Calculated properties

crystal  symmetry  case  measured  theory  remark  result
KNaTi2O4  R-3m  u: 5.1, double counting: following, kelvin: 600  -  PBEsol+DMFT at 600 K with U = 5.1 eV  -  relative DMFT spectral weight of the magnetic ions at the poorer gap edge (taken as 0 for no gap or a gap set by a wide band) 0.0 %
GdVO4  I41/a  -  GdVO4 (I41/amd): volume = 13.86 Å³/atom (293 K, diffraction)  r²SCAN  -  atomic volume 12 Å³/atom
InCl  P4/nmm, no. 129  -  -  r2SCAN+rVV10  -  computed difference between the minimum direct gap and the fundamental band gap of the freestanding monolayer 0.03 eV; IP of the freestanding monolayer 5.56 eV; vacuum level difference across the freestanding monolayer 0.00 eV; computed Eg(monolayer) − Eg(bulk) 1.48 eV; net sheet magnetisation of a free-standing layer 0 μB per nm²
Y2In  P63/mmc, no. 194  -  -  r²SCAN  -  largest site-resolved magnetic moment 0.35 μB
Ba2PmNbO6  I4/m, no. 87  -  -  r²SCAN  -  density 6.43 g cm⁻³; decomposition energy (negative if stable) -39 meV atom⁻¹
Li3GaP2  P-4m2  -  -  r2SCAN+rVV10  -  net magnetic moment μ 0.0 μB/atom
ScFe2  Fd-3m, no. 227  transition: Curie  -  PBE force theorem, mean field  -  Curie temperature TC in the mean-field approximation (force theorem) 1078 K
Cr3F8  P2  -  -  r²SCAN  -  density 3.48 g cm⁻³; decomposition energy (negative if stable) 43 meV atom⁻¹; cohesive energy 4.56 eV/atom
BiCuSCl2  Cmcm, no. 63  -  band gap = 1.25 eV (orthorhombic Cmcm, powder, UV-vis-NIR diffuse reflectance)  HSE  -  computed smallest direct band-gap energy Eg,dir 1.69 eV
LiClO4·H2O  C2/c  -  -  r²SCAN  -  atomic volume 10 Å³/atom
SmAgSe2  R-3m  -  -  r2SCAN+rVV10  -  formation enthalpy -1.4 eV/atom
PtF4  Cmce, no. 64  no spin  PtF4 (Fdd2): density = 7.08 g/cm³  GGA-PBE  -  density 6.39 g cm⁻³; cohesive energy 3.21 eV/atom; density of states at the Fermi level 0.40 per eV per atom
Ba2CuO2Cl  R-3m, no. 166  -  -  r²SCAN  -  computed electronic band gap 2.6 eV
Hf3Ir  Pm-3n, no. 223  -  -  GGA-PBE  -  atomic volume 19 Å³/atom
Tb6Co2Ga  Immm  -  -  r²SCAN  4f levels left out  computed electronic band gap 0.0 eV
CsMn4As3  P4/mmm, no. 123  -  -  r²SCAN  -  bulk modulus 34 GPa
LiFeTe2  I-42d, no. 122  -  -  r2SCAN+rVV10  -  largest site-resolved magnetic moment 3.45 μB; spontaneous magnetization 0.00 T; magnetic energy difference ΔE = E_other − EFM (lowest-energy other order) -416 meV per magnetic atom
Li3Fe5O12  R3, no. 146  -  -  r2SCAN+U  -  density 4.25 g cm⁻³; decomposition energy (negative if stable) 137 meV atom⁻¹; density of states at the Fermi level 0.25 per eV per atom
CoSn(BO3)2  R-3  -  -  r2SCAN+U  -  shear elastic modulus 82 GPa; Young modulus 213 GPa
FrCsTe  P-62m, no. 189  -  -  r2SCAN+rVV10  -  density 5.05 g cm⁻³; decomposition energy (negative if stable) 29 meV atom⁻¹
Rb3TeBr  P4/nmm, no. 129  -  -  r²SCAN  -  net magnetic moment μ 0.0 μB/atom
TaWC2  P63/mmc  -  -  r2SCAN+rVV10  -  formation enthalpy -0.2 eV/atom
Ra2HgBi2  Ibam  -  -  r2SCAN+rVV10  -  bulk modulus 30 GPa
Li2SrTiO4  I-42m, no. 121  -  -  r²SCAN  -  formation enthalpy -2.9 eV/atom